DFT results

According to PET-OMat-S (machine-learned potential), orthorhombic Sc3IrGaAl2SnGe (Ima2) (remark: without LO-TO splitting) has a top optical phonon of 348 cm-1.

At the PBEsol+D3(BJ) level, antifluorite Mg2Si (+2.4% strain along the [111] axis, no transverse cell relaxation) (remark: without LO-TO splitting) shows a top optical phonon of 294 cm-1. Experiment gives unstrained Mg2Si (Fm-3m) a highest zone-centre phonon of 267 cm⁻¹ (at 300 K).

At the PET-OMat-S (machine-learned potential) level, tetragonal Co2Fe2PtNi3 (I4mm) (remark: without LO-TO splitting) shows a top optical phonon of 258 cm-1.

At the PBEsol0+SOC level, rhombohedral LaAsO3 (R3m) (remark: without LO-TO splitting) shows a top optical phonon of 769 cm-1.